First-principles data

Task: estimate the HSE06 result for Ga<sub>4</sub>AlP<sub>3</sub>As<sub>2</sub> in R3m (on the lattice of In4AlP3As2).
Answer: computed band gap 0.67 eV

Task: estimate the HISS result for PtNiGe<sub>2</sub>Si<sub>2</sub> in R-3m (-1.2% uniaxial strain along [0001]).
Answer: computed band gap 0.00 eV

Task: estimate the HSE06 result for TiBiS<sub>2</sub> in P-6m2.
Answer: net magnetic moment 0.24 μB/atom

Q: What does LDA give for RbCdClBr<sub>2</sub> in P2<sub>1</sub>/m (remark: doubtful: it includes the strain energy of another functional's geometry)?
A: The formation energy is -1.50 eV/atom.

Task: estimate the HSE06 result for L12 Pt<sub>3</sub>In in Pm-3m (+0.75% uniaxial strain along [111]).
Answer: volume 16.1 Å³/atom
As measured, unstrained Pt3In (Pm-3m) has a volume of 15.86 Å³/atom (diffraction).

Task: estimate the r2SCAN+rVV10 result for NiAuTe in P4/nmm.
Answer: formation energy 0.03 eV/atom

Q: What does r²SCAN give for ordered CdS<sub>0.5</sub>Te<sub>0.5</sub> in P-4m2 (+3.6% uniaxial strain along [100])?
A: The energy relative to the unstrained cell is 4.941 meV/atom and the uniaxial stress, positive in tension is 1.528 GPa.

Q: What does GGA-PBEsol give for KRhSe<sub>2</sub> in R3m (remark: without LO-TO splitting)?
A: The highest zone-center phonon frequency is 237 cm-1.

Task: estimate the r²SCAN result for Cd<sub>4</sub>Hg<sub>2</sub>S<sub>4</sub>TeSe in P1 (+4.5% biaxial strain in the (001) plane) (remark: without LO-TO splitting).
Answer: highest zone-center phonon frequency 264 cm-1

Q: What does HSE06 give for KAu<sub>2</sub>P<sub>2</sub> in I4/mmm?
A: The formation energy is -0.13 eV/atom.

Q: What does r2SCAN+SOC give for Zr<sub>5</sub>GeTa<sub>2</sub>C<sub>2</sub> in I4/mmm (remark: doubtful: the cell and its end members may not have kept one structure)?
A: The energy of mixing from Zr3TaC and Ge3TaC in the Pm-3m structure is -68.88 meV/atom.

Q: What does GGA-PBEsol give for InSc<sub>2</sub>Hf in P4/mmm?
A: The resistivity times mean free path, ρλ (mean over directions) is 12.75 10⁻¹⁶ Ω m², the resistivity times mean free path, ρλ (in the basal plane) is 10.23 10⁻¹⁶ Ω m², the resistivity times mean free path, ρλ (along c) is 25.08 10⁻¹⁶ Ω m², the Poisson's ratio (Hill average) is 0.255, the longitudinal speed of sound in a polycrystal is 4.448 km/s and the transverse speed of sound in a polycrystal is 2.551 km/s.

Q: What does PBEsol+U give for SrCoO<sub>6</sub>I in P312?
A: The computed smallest direct gap is 1.523 eV.

Task: estimate the HSE06 result for elpasolite Cs<sub>2</sub>KInF<sub>6</sub>.
Answer: computed band gap 7.71 eV

Task: estimate the r²SCAN result for InGeGaTe<sub>3</sub> in I4mm (remark: doubtful: the average over energy may be far from the value at the Fermi level itself, and can even change the other way).
Answer: density of states within about 0.2 eV of the Fermi level 0.338 states/eV per atom

Task: estimate the r²SCAN result for SrCd<sub>2</sub>AgZn in Fmm2.
Answer: computed band gap 0.00 eV

Q: What does GGA-PBEsol give for Sr<sub>2</sub>Ga<sub>2</sub>O<sub>5</sub> in C2/m?
A: The formation energy is -2.33 eV/atom.

Q: What does HSE06 give for BaNiO2 in Cmcm (strained +1.2% in shear between [001] and [010])?
A: The mean distance to the nearest neighbour is 2.075 Å, the shortest distance from Ni to its first shell of neighbours is 1.874 Å and the longest distance from Ni to its first shell of neighbours is 1.874 Å.

Task: estimate the RPA@PBEsol result for Zr2RuHg in P4/mmm (remark: doubtful: it includes the strain energy of another functional's geometry).
Answer: formation energy -0.43 eV/atom

Task: estimate the GGA-PBEsol result for TiV5W2 in I4/mmm.
Answer: bulk modulus 215 GPa

Task: estimate the GGA-PBEsol result for chalcopyrite ZnGeN<sub>2</sub> (+0.5% biaxial strain in the (001) plane).
Answer: volume 11.3 Å³/atom
Experiment gives unstrained ZnGeN2 (Pna21) a volume of 11.40 Å³/atom (diffraction).

Q: What does MACE-MPA-0 (machine-learned potential) give for Ga<sub>3</sub>Al<sub>2</sub>P<sub>4</sub>Bi in R3m?
A: The bulk modulus is 69 GPa.

Q: What does HSE06 give for BaPdSnSi<sub>2</sub> in I4mm?
A: The density of states within about 0.2 eV of the Fermi level is 0.309 states/eV per atom.

Task: estimate the HSE12s+SOC result for Hf<sub>3</sub>Si<sub>2</sub> in P4/mbm (-0.5% biaxial strain in the (001) plane).
Answer: computed band gap 0.00 eV

Task: estimate the BEEF-vdW result for SrPdH<sub>2</sub> in R-3m.
Answer: volume 18.1 Å³/atom

Task: estimate the MACE-MPA-0 (machine-learned potential) result for RbNaNb<sub>2</sub>O<sub>6</sub> in Pm.
Answer: lowest optical phonon at the zone centre (negative if imaginary) 73.41 cm⁻¹

Task: estimate the r2SCAN+SOC result for Au<sub>2</sub>InAlS<sub>2</sub>Se<sub>2</sub> in P1 (remark: doubtful: it includes the strain energy of another functional's geometry).
Answer: formation energy -0.55 eV/atom

Q: What does GGA-PBEsol give for Nb<sub>2</sub>Co<sub>3</sub>Cu in R-3m?
A: The volume is 12.5 Å³/atom.

Task: estimate the r²SCAN result for Zr<sub>2</sub>AgIn in Pmm2.
Answer: formation energy -0.19 eV/atom

Q: What does MACE-MPA-0 (machine-learned potential) give for Cs<sub>2</sub>HgBr<sub>3</sub>Cl in Cm?
A: The volume is 41.5 Å³/atom.

Task: estimate the PBEsol+D3 result for rock-salt NaF in Fm-3m (-1.5% biaxial strain in the (111) plane).
Answer: energy relative to the unstrained cell 1.670 meV/atom and mean in-plane stress, positive in tension -1.435 GPa

Q: What does HSE06 give for tetragonal GeAs?
A: The volume is 20.2 Å³/atom.